{"compound": "La1 O6 Sc1 Y2", "space_group": "R3", "method": "r2SCAN meta-GGA", "theoretical band gap [eV]": 4.86}
{"compound": "O4 Rh2 Zn1", "space_group": "Fd-3m", "method": "r2SCAN meta-GGA", "theoretical band gap [eV]": 1.38, "measured": "band gap = 2.1 eV (normal spinel, approximate; ligand-field gap)"}
{"compound": "(100)-oriented N5 Sc4 Y1 surface", "space_group": "C2/m", "system": "4.7 Å thick", "method": "HSE06 hybrid DFT", "theoretical band gap [eV]": 0.00}
{"compound": "(101)-oriented Al1 K1 Te2 surface", "space_group": "I4/mcm", "system": "5.3 Å thick", "method": "HSE06@PBE", "theoretical band gap [eV]": 3.03}
{"compound": "Sr2TiSnO6", "space_group": "I4/m", "method": "DFT (PBE)", "theoretical band gap [eV]": 2.82}
{"compound": "Mo1 N2 Ta1", "space_group": "P-3m1", "method": "DFT (PBE)", "theoretical band gap [eV]": 0.00}
{"compound": "(100)-oriented Mn1 Si1 Y1 surface", "space_group": "P4/nmm", "system": "5.8 Å thick", "method": "DFT (PBEsol)", "theoretical band gap [eV]": 0.00}
{"compound": "Bi2 Ge1 Te4", "space_group": "R-3m", "method": "rev-vdW-DF2", "theoretical band gap [eV]": 0.50, "measured": "band gap = 0.18 eV"}
{"compound": "(11-20)-oriented Pb1 Sn1 Te2 surface", "space_group": "R-3m", "system": "8.9 Å thick", "method": "WC", "theoretical band gap [eV]": 0.57}
{"compound": "(100)-oriented C1 N2 Ti3 surface", "space_group": "C2/m", "system": "4.5 Å thick", "method": "DFT (PBEsol)", "theoretical band gap [eV]": 0.00}
{"compound": "stishovite (SiO2)", "system": "(001) facet, 4.0 Å thick", "method": "r²SCAN+D4", "theoretical band gap [eV]": 2.59, "measured": "bulk SiO2 (P42/mnm): optical gap = 8.75 eV (single crystal, 290 K, optical absorption threshold)"}
{"compound": "ilmenite-type LiNbO3", "space_group": "R-3", "method": "HSE06 hybrid DFT", "theoretical band gap [eV]": 5.36, "measured": "LiNbO3 (trigonal, R3c): band gap = 4.0 eV"}